First-principles data

| Formula | Space group | Case | Functional | Theoretical band-gap energy [eV] | observed |
|---|---|---|---|---|---|
| NbW2Ge6 | C222 | - | r2SCAN meta-GGA | 0.00 | - |
| SbVO4 | I-4m2 | on the lattice of SbTaO4 | DFT (PBE) | 0.00 | - |
| CoNi2Si6 | P-3m1 | -4.5% biaxial strain in the (0001) plane, other dimensions held | DFT (PBEsol) | 0.00 | - |
| Ti2CO2 | I-4m2 | at 8 GPa | B3LYP | 2.14 | - |
| Mg2GeSiO6 | R3 | - | HSE06@PBE | 6.53 | - |
| ilmenite-type ZnGeO3 | - | - | HSE06@PBE | 3.86 | - |
| Hg2STe | R3m | - | optB88-vdW | 0.00 | - |
| Cd2STe | P-4m2 | +1% (110) biaxial strain | HSE06@PBE | 1.07 | - |
| PbZrO3 | Pnma | +3% [010] uniaxial strain, lateral dimensions fixed | DFT (PBE) | 2.73 | - |
| SrTiNi2Bi2 | R3m | +0.8% (0001) biaxial strain | DFT-LDA | 0.00 | - |
| WMoO6 | Cmm2 | -1.5% uniaxial strain along [001] | HSE06@PBE | 2.95 | - |
| SnGeSi6O16 | C2 | - | HSE06@PBE | 5.86 | - |
| Y2Se3 | - | atomically thin sheet | HSE06@PBE | 3.01 | - |
| ZrSSe | - | atomically thin sheet, -1.5% equibiaxial in-plane strain | DFT (PBEsol) | 0.35 | - |
| Ga4PAs3 | Pmm2 | constrained to the Al4PAs3 lattice | HSE06 hybrid DFT | 1.41 | Ga4PAs3 (alloy, F-43m): band gap = 1.72 eV (film, photoluminescence) |
| RuIn3 | P42/mnm | - | HSE06@PBE | 0.59 | - |